Calculated properties

We ran PBEsol on NaPd₂Zn₃ (space group P6/mmm, No. 191) and found that its ρel-ph (T = 300 K, lowest-resistivity direction) is 3.56 μΩ-cm, its ratio of the largest to the smallest principal resistivity is 3.88 and its resistivity of a square wire of width 8 nm at 300 K is 11.8 μΩ-cm.
When As₂KZn₂ (space group I4/mmm, No. 139) is calculated with PBEsol, the ρel-ph (T = 300 K, lowest-resistivity direction) is 24.95 μΩ-cm, the ratio of the largest to the smallest principal resistivity is 20.99, the phonon-limited electrical resistivity at 77 K from the Ziman formula is 7.81 μΩ-cm, the temperature coefficient of resistivity (TCR) due to electron-phonon scattering at 300 K is 0.34 % per K, the Drude scattering time τ at 300 K is 8.4 fs and the plasma frequency (PBEsol) is 3.99 eV.
When B2 RuZr is calculated with PBEsol, the ρel-ph (T = 300 K, lowest-resistivity direction) is 6.26 μΩ-cm, the ratio of the largest to the smallest principal resistivity is 1.00, the phonon-limited electrical resistivity at 77 K from the Ziman formula is 0.78 μΩ-cm, the temperature coefficient of resistivity (TCR) due to electron-phonon scattering at 300 K is 0.37 % per K, the Drude scattering time τ at 300 K is 32.0 fs and the plasma frequency (PBEsol) is 4.94 eV.
When Ba₂NaPt (space group R-3m, No. 166) is calculated with PBEsol, the ρel-ph (T = 300 K, lowest-resistivity direction) is 35.72 μΩ-cm, the ratio of the largest to the smallest principal resistivity is 1.18, the phonon-limited electrical resistivity at 77 K from the Ziman formula is 9.49 μΩ-cm, the temperature coefficient of resistivity (TCR) due to electron-phonon scattering at 300 K is 0.34 % per K, the Drude scattering time τ at 300 K is 12.9 fs and the plasma frequency (PBEsol) is 3.09 eV.
We ran PBEsol on N₃ScTi₂ (space group Immm, No. 71) and found that its ρel-ph (T = 300 K, lowest-resistivity direction) is 14.40 μΩ-cm, its ratio of the largest to the smallest principal resistivity is 1.26, its phonon-limited electrical resistivity at 77 K from the Ziman formula is 0.92 μΩ-cm, its temperature coefficient of resistivity (TCR) due to electron-phonon scattering at 300 K is 0.47 % per K, its Drude scattering time τ at 300 K is 8.0 fs and its plasma frequency (PBEsol) is 6.19 eV.
When RbSb₂Zn₂ (space group I4/mmm, No. 139) is calculated with r2SCAN, the ρel-ph (T = 300 K, lowest-resistivity direction) is 23.77 μΩ-cm, the ratio of the largest to the smallest principal resistivity is 100.34, the r2SCAN electron-phonon resistivity at 77 K in the Ziman approximation is 8.07 μΩ-cm, the r2SCAN phonon-limited TCR at 300 K is 0.34 % per K, the Drude momentum relaxation time at T = 300 K calculated with r²SCAN is 8.3 fs and the unscreened plasma frequency ωp from the r²SCAN functional is 4.07 eV.
We ran PBEsol on CN₂Sc₄Sn (space group P3m1, No. 156) and found that its ρel-ph (T = 300 K, lowest-resistivity direction) is 19.86 μΩ-cm, its ratio of the largest to the smallest principal resistivity is 32.97 and its resistivity of a square wire of width 8 nm at 300 K is 30.8 μΩ-cm.
We ran PBEsol on BBeTa (space group P-6m2, No. 187) and found that its ρel-ph (T = 300 K, lowest-resistivity direction) is 13.95 μΩ-cm, its ratio of the largest to the smallest principal resistivity is 1.13 and its resistivity of a square wire of width 8 nm at 300 K is 71.9 μΩ-cm.
We ran r2SCAN on Ru₂Si₂Th (space group I4/mmm, No. 139) and found that its ρel-ph (T = 300 K, lowest-resistivity direction) is 10.33 μΩ-cm, its ratio of the largest to the smallest principal resistivity is 2.70, its r2SCAN electron-phonon resistivity at 77 K in the Ziman approximation is 2.80 μΩ-cm, its r2SCAN phonon-limited TCR at 300 K is 0.373 % per K, its Drude momentum relaxation time at T = 300 K calculated with r²SCAN is 13.6 fs and its unscreened plasma frequency ωp from the r²SCAN functional is 4.49 eV.
We ran PBEsol on cubic Laves phase Al₂Lu (space group Fd-3m, No. 227) and found that its ρel-ph (T = 300 K, lowest-resistivity direction) is 24.39 μΩ-cm, its ratio of the largest to the smallest principal resistivity is 1.00, its phonon-limited electrical resistivity at 77 K from the Ziman formula is 3.40 μΩ-cm, its temperature coefficient of resistivity (TCR) due to electron-phonon scattering at 300 K is 0.38 % per K, its Drude scattering time τ at 300 K is 11.5 fs and its plasma frequency (PBEsol) is 4.18 eV.
We ran PBEsol on AlO₂Pd (space group R-3m, No. 166) and found that its ρel-ph (T = 300 K, lowest-resistivity direction) is 2.52 μΩ-cm, its ratio of the largest to the smallest principal resistivity is 21.02, its phonon-limited electrical resistivity at 77 K from the Ziman formula is 0.49 μΩ-cm, its temperature coefficient of resistivity (TCR) due to electron-phonon scattering at 300 K is 0.41 % per K, its Drude scattering time τ at 300 K is 83.5 fs and its plasma frequency (PBEsol) is 3.99 eV.
When L12 LaPd3 (space group Pm-3m) is calculated with PBEsol, the ρel-ph (T = 300 K, lowest-resistivity direction) is 7.44 μΩ-cm, the ratio of the largest to the smallest principal resistivity is 1.00, the phonon-limited electrical resistivity at 77 K from the Ziman formula is 1.42 μΩ-cm, the temperature coefficient of resistivity (TCR) due to electron-phonon scattering at 300 K is 0.348 % per K, the Drude scattering time τ at 300 K is 31.4 fs and the plasma frequency (PBEsol) is 4.58 eV.
As measured, PdTe2 (P-3m1) has a plasma energy of 4.5 eV (in the basal plane, 10 K, infrared reflectivity). When palladium ditelluride (space group P-3m1, No. 164) is calculated with r2SCAN, the ρel-ph (T = 300 K, lowest-resistivity direction) is 22.09 μΩ-cm, the ratio of the largest to the smallest principal resistivity is 1.20, the r2SCAN electron-phonon resistivity at 77 K in the Ziman approximation is 4.83 μΩ-cm, the r2SCAN phonon-limited TCR at 300 K is 0.345 % per K, the Drude momentum relaxation time at T = 300 K calculated with r²SCAN is 7.3 fs and the unscreened plasma frequency ωp from the r²SCAN functional is 5.34 eV.
When Rh₂Si₂Sr (space group I4/mmm, No. 139) is calculated with PBEsol, the ρel-ph (T = 300 K, lowest-resistivity direction) is 10.54 μΩ-cm, the ratio of the largest to the smallest principal resistivity is 1.67, the phonon-limited electrical resistivity at 77 K from the Ziman formula is 1.87 μΩ-cm, the temperature coefficient of resistivity (TCR) due to electron-phonon scattering at 300 K is 0.38 % per K, the Drude scattering time τ at 300 K is 18.9 fs and the plasma frequency (PBEsol) is 4.24 eV.
When CuHfSi₂ (space group P4/nmm, No. 129) is calculated with PBEsol, the ρel-ph (T = 300 K, lowest-resistivity direction) is 17.12 μΩ-cm, the ratio of the largest to the smallest principal resistivity is 1.62 and the resistivity of a square wire of width 8 nm at 300 K is 34.4 μΩ-cm.
When HgPd₃Tl₂ (space group P6/mmm, No. 191) is calculated with r2SCAN, the ρel-ph (T = 300 K, lowest-resistivity direction) is 8.38 μΩ-cm, the ratio of the largest to the smallest principal resistivity is 3.38, the r2SCAN electron-phonon resistivity at 77 K in the Ziman approximation is 3.46 μΩ-cm, the r2SCAN phonon-limited TCR at 300 K is 0.34 % per K, the Drude momentum relaxation time at T = 300 K calculated with r²SCAN is 10.5 fs and the unscreened plasma frequency ωp from the r²SCAN functional is 5.43 eV.
When HMgRh (space group I4/mmm, No. 139) is calculated with r2SCAN, the ρel-ph (T = 300 K, lowest-resistivity direction) is 7.20 μΩ-cm.
We ran PBEsol on Al₂Si₂Sr₃ (space group Immm, No. 71) and found that its ρel-ph (T = 300 K, lowest-resistivity direction) is 24.86 μΩ-cm, its ratio of the largest to the smallest principal resistivity is 13.71, its phonon-limited electrical resistivity at 77 K from the Ziman formula is 6.83 μΩ-cm, its temperature coefficient of resistivity (TCR) due to electron-phonon scattering at 300 K is 0.37 % per K, its Drude scattering time τ at 300 K is 18.0 fs and its plasma frequency (PBEsol) is 2.41 eV.
When CuInPt₂ (space group I4/mmm, No. 139) is calculated with PBEsol, the ρel-ph (T = 300 K, lowest-resistivity direction) is 2.62 μΩ-cm, the ratio of the largest to the smallest principal resistivity is 1.70, the phonon-limited electrical resistivity at 77 K from the Ziman formula is 0.71 μΩ-cm, the temperature coefficient of resistivity (TCR) due to electron-phonon scattering at 300 K is 0.35 % per K, the Drude scattering time τ at 300 K is 28.0 fs and the plasma frequency (PBEsol) is 6.95 eV.
We ran PBEsol on ThSb2 (space group P4/nmm) and found that its ρel-ph (T = 300 K, lowest-resistivity direction) is 15.13 μΩ-cm, its ratio of the largest to the smallest principal resistivity is 2.27 and its resistivity of a square wire of width 8 nm at 300 K is 37.2 μΩ-cm.
We ran r2SCAN on CsHg₄Y (space group P6/mmm, No. 191) and found that its ρel-ph (T = 300 K, lowest-resistivity direction) is 65.77 μΩ-cm, its ratio of the largest to the smallest principal resistivity is 8.76, its r2SCAN electron-phonon resistivity at 77 K in the Ziman approximation is 21.95 μΩ-cm, its r2SCAN phonon-limited TCR at 300 K is 0.34 % per K, its Drude momentum relaxation time at T = 300 K calculated with r²SCAN is 5.7 fs and its unscreened plasma frequency ωp from the r²SCAN functional is 3.04 eV.
We ran PBEsol on Os2Be7Si2B (space group R3m) and found that its ρel-ph (T = 300 K, lowest-resistivity direction) is 54.33 μΩ-cm, its ratio of the largest to the smallest principal resistivity is 1.29, its phonon-limited electrical resistivity at 77 K from the Ziman formula is 6.42 μΩ-cm, its temperature coefficient of resistivity (TCR) due to electron-phonon scattering at 300 K is 0.437 % per K, its Drude scattering time τ at 300 K is 10.8 fs and its plasma frequency (PBEsol) is 2.78 eV.
We ran r2SCAN on BiInPt₂ (space group P-6m2, No. 187) and found that its ρel-ph (T = 300 K, lowest-resistivity direction) is 9.34 μΩ-cm, its ratio of the largest to the smallest principal resistivity is 2.56, its r2SCAN electron-phonon resistivity at 77 K in the Ziman approximation is 2.48 μΩ-cm, its r2SCAN phonon-limited TCR at 300 K is 0.34 % per K, its Drude momentum relaxation time at T = 300 K calculated with r²SCAN is 10.6 fs and its unscreened plasma frequency ωp from the r²SCAN functional is 6.29 eV.
When Ca₂GaSi₃ (space group R3m, No. 160) is calculated with PBEsol, the ρel-ph (T = 300 K, lowest-resistivity direction) is 53.90 μΩ-cm, the ratio of the largest to the smallest principal resistivity is 1.04, the phonon-limited electrical resistivity at 77 K from the Ziman formula is 8.43 μΩ-cm, the temperature coefficient of resistivity (TCR) due to electron-phonon scattering at 300 K is 0.37 % per K, the Drude scattering time τ at 300 K is 13.4 fs and the plasma frequency (PBEsol) is 2.58 eV.